Simulation summary

ZnO (zinc monoxide) (F-43m, cubic), biaxial ε∥ = +1%, (001) plane by PBE0@PBE → calculated direct gap Eg,dir 3.124 eV [experiment: unstrained ZnO (zinc blende, F-43m): band gap = 3.27 eV]
Mg2Si (dimagnesium silicide) (Fm-3m, cubic) by WC (remark: doubtful: the gap is so narrow that the bands may be crossed or inverted) → calculated direct gap Eg,dir 1.870 eV [experiment: smallest direct gap = 2.1 eV (fluorite, Γ15 to Γ1 transition, from optical spectra)]
wurtzite AlN (P63mc), -1.5% uniaxial strain along [1-100] by HSE06@PBE → calculated direct gap Eg,dir 5.646 eV [experiment: unstrained AlN (P63mc): band gap = 5.9 eV]
CdI2-type stannic selenide by HSE06@PBE → calculated direct gap Eg,dir 1.402 eV [experiment: smallest direct gap = 1.97 eV (CdI2 type, single crystal, 77 K, allowed direct transitions, optical absorption edge)]
cubic tripotassium bismuthide (Fm-3m, cubic) by DFT-PBE → calculated direct gap Eg,dir 0.308 eV
Na2Te (Fm-3m), -0.8% biaxial strain in the (001) plane by PBE0@PBE → calculated direct gap Eg,dir 3.551 eV
SnSi5 (I-4m2, tetragonal), biaxial ε∥ = +3%, (001) plane by B3LYP → calculated direct gap Eg,dir 1.305 eV
PbFBr (P4/nmm, tetragonal) by HSE06@PBE → calculated direct gap Eg,dir 3.430 eV
2H-copper scandium oxide (P6_3/mmc, hexagonal) by DFT-PBEsol (remark: doubtful) → calculated direct gap Eg,dir 2.345 eV [experiment: CuScO2 (3-layer polytype, R-3m): optical gap = 3.88 eV (powder, UV-vis absorption spectra)]
ZnMgO2 (P-4m2, tetragonal), biaxial ε∥ = +1.6%, (100) plane by GW (G0W0 from PBE) → calculated direct gap Eg,dir 3.594 eV [experiment: ZnMgO2 (alloy, P63mc): band gap = 4.5 eV (film)]
GaBAsSb (R3m, rhombohedral) by DFT-PBE → calculated direct gap Eg,dir 0.723 eV
MgO (Fm-3m) by GW (G0W0 from PBE) → calculated direct gap Eg,dir 7.214 eV [experiment: band gap = 7.8 eV]
Al2NP (Pmc2_1, orthorhombic), lattice fixed to that of Ga2NP by WC → calculated direct gap Eg,dir 0.550 eV
BaCuSF (barium copper sulfide fluoride) (P4/nmm, tetragonal) by HSE06+D3(BJ) → calculated direct gap Eg,dir 2.743 eV [experiment: band gap = 3.2 eV (P4/nmm, 298 K, bulk, undoped)]
Cs2AgBiBr6 (Fm-3m), at 1.5 GPa by DFT-r2SCAN → calculated direct gap Eg,dir 2.697 eV [experiment: Cs2AgBiBr6 (Fm-3m): smallest direct gap = 2.5 eV (film, optical absorption)]
half-Heusler zirconium nickel stannide by DFT-PBEsol → calculated direct gap Eg,dir 0.864 eV [experiment: smallest direct gap = 1.0 eV (half-Heusler, single crystal, optical reflectivity with Kramers-Kronig analysis)]